formula; symmetry; case; theory; remark; result; expt.
ordered In0.5Ga0.5P0.5Sb0.5; P3m1, #156; biaxial ε_∥ = -2%, (0001) plane; PET-MAD-S 1.6 (machine-learned potential); -; "E(ε) − E(0) 6.358 meV/atom; ⟨σ_∥⟩ (tension positive) -1.932 GPa"; -
ordered Sn0.5Ge0.5Se0.5Te0.5; Pmn2_1, #31; -; PET-OMat-S (machine-learned potential); doubtful: it includes the strain energy of another functional's geometry; ΔH_f -0.25 eV/atom; -
PbSiP2; P3m1, #156; -; SevenNet-l3i5+D3(BJ) (machine-learned potential); -; cell volume per atom 24.7 Å³/atom; -
ZrSrN2; R-3m, #166; biaxial ε_∥ = -1.6%, (0001) plane; DFT-LDA; doubtful: the gap is so narrow that the bands may be crossed or inverted; calculated band-gap energy 0.05 eV; -
Zn3Mn2VTi2; Amm2, #38; +3% (001) biaxial strain, out-of-plane dimension fixed; GGA-PBEsol; doubtful; net magnetic moment μ 0.48 μB per atom; -
cesium sodium yttrium chloride; P4/mmm, #123; ordered, space group P4/mmm, 67% unlike pairs; r²SCAN; -; energy relative to the ordered Fm-3m structure 39.94 meV/atom; -
Al3In2Y3N8; Cm, #8; biaxial ε_∥ = -2.4%, (001) plane; PW91; doubtful; electron effective mass 0.46 m_e; -
Ni4B3; Pnma, #62; biaxial ε_∥ = -1.6%, (010) plane; PET-OMAD-S (machine-learned potential); -; "E(ε) − E(0) 3.992 meV/atom; ⟨σ_∥⟩ (tension positive) -5.217 GPa"; -
VZrS4; P-6m2, #187; biaxial ε_∥ = +1%, (0001) plane; PBE+D3(BJ); -; strain component in the direction normal to (0001) -0.510 %; -
PbCsBrCl2 perovskite; P4/mmm, #123; uniaxial [001] strain of +1.5%; r²SCAN; -; harmonic mean of the directional hole effective masses 0.193 m_e; -
vanadium disulfide; -; 2D slab, same cell size and shape as SnS2; GGA-PBEsol; -; "electronic density of states near the Fermi level (within about 0.2 eV) 1.235 states/eV per atom; DOS spin polarization near E_F 97.08 %; largest atomic spin magnetic moment 1.205 μB"; -
ordered Sc0.5Ga0.375Al0.125N; P3m1, #156; -; GGA-PBEsol; -; calculated band-gap energy 2.33 eV; -
W4GaS8; F-43m; -0.75% biaxial strain in the (001) plane; GGA-PBEsol; -; calculated band-gap energy 0.00 eV; -
FeLiP; P4/nmm, #129; uniaxial [110] strain of +4.5%; TPSS; -; electronic density of states near the Fermi level (within about 0.2 eV) 0.491 states/eV per atom; -
ordered Ga0.875Al0.125P; P3m1, #156; biaxial ε_∥ = -1%, (0001) plane; GGA-PBEsol; -; "harmonic mean of the directional hole effective masses 0.283 m_e; E(ε) − E(0) 2.754 meV/atom; ⟨σ_∥⟩ (tension positive) -2.075 GPa"; -
delafossite CoPtO2; -; -; GGA-PBEsol; -; cell volume per atom 10.1 Å³/atom; -
MgGeSn4O6; P4mm, #99; under 4.5 GPa; rev-vdW-DF2; -; cell volume per atom 15.1 Å³/atom; -
AlAuCl4; C2/m, #12; under 1 GPa; PBE+D3(BJ); -; harmonic mean of the directional hole effective masses 2.618 m_e; -
ordered Mo0.5W0.5S2; C2/m, #12; biaxial ε_∥ = +0.5%, (100) plane; GFN1-xTB (tight binding); -; calculated band-gap energy 1.90 eV; unstrained Mo0.5W0.5S2 (alloy, P63/mmc): band gap 1.4 eV (photoluminescence at ambient conditions)
PbGeSeTe; P4/mmm, #123; -; GGA-PBEsol; without LO-TO splitting; ω_max(Γ) 113 cm⁻¹; -
Pt4YB; P6/mmm, #191; -; PET-OMat-S (machine-learned potential); -; bulk modulus B 182 GPa; -
NiPd2PtSi2; P-4m2, #115; biaxial ε_∥ = +1.5%, (100) plane; r²SCAN; -; electronic density of states near the Fermi level (within about 0.2 eV) 0.519 states/eV per atom; -
ordered In0.5Al0.5N; Pna2_1, #33; -; HSE06@PBE; -; calculated band-gap energy 2.75 eV; In0.5Al0.5N (alloy, wurtzite, P63mc): optical gap 2.56 eV (film, sputtered on sapphire, degenerate n-type 10^20-10^21 cm-3, Burstein-Moss shifted)
lithium tungstate; Fd-3m, #227; biaxial ε_∥ = +1.2%, (001) plane; optB88-vdW; -; cell volume per atom 11.2 Å³/atom; unstrained Li2WO4 (C2/c): volume 10.36 Å³/atom (diffraction)
LiZnN; F-43m; -; GW (G₀W₀@PBE); -; calculated lowest direct band-gap energy E_dir 1.460 eV; band gap 1.91 eV (at an unstated temperature)
AgWK2F6; Fm-3m, #225; -; GGA-PBEsol; -; cell volume per atom 17.4 Å³/atom; -
ordered Hg0.5Zn0.5S; P3m1, #156; biaxial ε_∥ = -3%, (0001) plane; TPSS; -; cell volume per atom 22.3 Å³/atom; -
Ba2ZrRuO6; P4/mmm; -; SevenNet-0 (machine-learned potential); -; cell volume per atom 14.5 Å³/atom; -
SrFe2As2; I4/mmm; -; GGA-PBE; doubtful; cell volume per atom 18.3 Å³/atom; volume 19.04 Å³/atom (diffraction)
Co7Ti4Ge6; Im-3m, #229; under 6 GPa; GGA-PBE; -; electronic density of states near the Fermi level (within about 0.4 eV) 0.632 states/eV per atom; -
InAl2; I4/mmm; -; GGA-PBE; doubtful: it includes the strain energy of another functional's geometry; ΔH_f 0.13 eV/atom; -
Ge3C5; P-43m, #215; same cell size and shape as Si3C5; GGA-PBEsol; without LO-TO splitting; ω_max(Γ) 937 cm⁻¹; -